Calculated properties

compound  functional  average volume per atom [A^3/atom]  measured
rutile-type ruthenium dioxide  vdW-DF-cx  10.4  volume 10.45 Å³/atom (diffraction)